Calculated properties

Sr7H12Cl2 (P-6), K_Sr center (3-fold site), 1 in 14 / r2SCAN-L (remark: doubtful: it includes the strain energy of another functional's geometry) / substitutional energy: 3.7 eV
Ti3Rh2Pd (P4/mmm) / HSE12s / near-Fermi-level density of states (DOS, window half-width ≈ 0.2 eV): 1.024 states/eV per atom
americium phosphide(110) slab (Fm-3m), 11.9 Å film / HISS / near-Fermi-level density of states (DOS, window half-width ≈ 0.2 eV): 0.117 states/eV per atom / spin polarization near EF: 99.46 % / largest local magnetic moment (spin contribution): 5.857 μ_B
Ca2AgCu2 (C2/c) / r2SCAN+D3(BJ) / near-Fermi-level density of states (DOS, window half-width ≈ 0.2 eV): 0.417 states/eV per atom
Pd7Au2 (P-31m), neutral V_Au center, 27-atom cell / DFT (r2SCAN) / average outward relaxation of the first-neighbor shell around the defect: -0.049 Å / max. displacement of host atoms: 0.103 Å
WMoGe2 (P-6m2) / PET-OMAD-S (machine-learned potential) (remark: without LO-TO splitting) / highest phonon wavenumber at q = 0 (without LO–TO splitting): 311 cm^-1
ZrV2 (P63/mmc), (10-10) surface, 8.9 Å film / DFT-PBEsol / vacuum work function: 3.7 eV
CaPtZnAl2 (I4mm), (100) surface, 10.3 Å film / hybrid DFT (HSE06) / vacuum work function: 4.0 eV
Th3P4-type hafnium(IV) nitride, Cu_Hf center, 1 in 12 / hybrid DFT (HSE06) (remark: doubtful: it includes the strain energy of another functional's geometry) / substitutional energy: 9.0 eV
VSn4S3Se7 (P3m1), Sb substituting for Sn (site 2 of 4), 1 in 12 / r2SCAN+D3(BJ) / near-Fermi-level density of states (DOS, window half-width ≈ 0.4 eV): 0.263 states/eV per atom / spin polarization near EF: 55.29 % / largest local magnetic moment (spin contribution): 1.760 μ_B
Mg6Pt2Ag(10-10) slab (P-3m1), 11.9 Å film / HSE12 / near-Fermi-level density of states (DOS, window half-width ≈ 0.2 eV): 0.293 states/eV per atom
InSbTe2(10-10) slab (R-3m), 3.8 Å film / DFT-PBEsol / vacuum work function: 4.8 eV
SrAgSbSe3 (P2_1/m) / hybrid DFT (HSE06) / formation energy: -0.9 eV per atom
HMnCl3 (P-1), sheet, 2 layers / SOGGA (remark: not the ground state) / E_vac − E_CBM: 4.2 eV
BaPtTeO6(11-20) slab (P312), 5.3 Å film / DFT-PBEsol (remark: doubtful: the cells may differ in a second way, such as a distortion that only some of them made, so their differences needn't come from the stated change) / surface energy σ: 1.1 J m-2
cesium manganese bromide(10-10) slab (P6_3/mmc), 13.1 Å film / SevenNet-l3i5 (machine-learned potential) (remark: not the ground state) / surface energy σ: 0.0 J m-2
Sc4Zn(101) slab (I4/mmm), 9.6 Å film / GAM / vacuum work function: 3.1 eV
CuH (P63mc), (11-20) surface, 4.2 Å film / rSCAN / ionisation energy: 4.8 eV
CsRu2P2 (I4/mmm) / DFT-PBEsol / K0: 56 GPa
MgZn3W4O16 (P2), N substituting for O (site 8 of 8), 1 in 32 / DFT-PBEsol / net spin magnetic moment per cell: 1 μ_B / largest local magnetic moment (spin contribution): 0.527 μ_B
La5Lu3Si8O28 (P1) / DFT (r2SCAN) / volumetric mass density: 5.497 g/cm3 / mean nearest-neighbor separation: 1.747 Å / a-axis lattice constant: 6.810 Å / unit cell dimension b: 6.834 Å / lattice parameter c: 12.30 Å / mean bond length at the Lu site for 7-fold coordination: 2.363 Å
yttrium tetraboride (P4/mbm), O_B center (site 1 of 3), 1 in 32 / DFT (LDA) / near-Fermi-level density of states (DOS, window half-width ≈ 0.4 eV): 0.157 states/eV per atom
HfIrCoIn (F-43m), Zn_Co center, 1 in 8 / PET-OMat-S (machine-learned potential) / substitutional energy: 0.5 eV
BaCuN (P42/mmc) / r2SCAN+D3(BJ)-ATM+SOC / calculated occupied-unoccupied gap: 0.000 eV
ilmenite-type zinc metagermanate, Rh_Zn center, 1 in 8 / MACE-MPA-0 (machine-learned potential) / substitutional energy: 2.8 eV
LaIrAl, (010) film, about 8 Å thick (on the ordered crystal's own axes) / DFT-PBEsol / vacuum work function: 3.2 eV
Rb2NaAs(10-10) slab (P6_3/mmc), 9.3 Å film / HSEsol (remark: doubtful: it includes the strain energy of another functional's geometry) / surface energy σ: 0.4 J m-2
Ga2TeSe (P3m1), sheet, 3 layers / r2SCAN+D3(BJ) / cleavage energy Ecl: 0.3 J m-2
chromium disilicide (Fddd) / DFT (r2SCAN) / volume per atom: 12 Å3/atom; vs measured: CrSi2 (P6422): volume 12.02 Å³/atom (diffraction)
beta-platinum dioxide(100) slab, 11.2 Å film / DFT-PBEsol / surface energy σ: 1.7 J m-2
MgLuAlO4 (R3m), neutral O vacancy (next to 1 Al), 28-atom cell / PBEsol+D3(BJ) / calculated occupied-unoccupied gap: 1.682 eV
Zr4V2C3N3 (P3m1), Co_V center (next to 6 N), 1 in 6 / hybrid DFT (HSE06) (remark: doubtful) / net spin magnetic moment per cell: 5.615 μ_B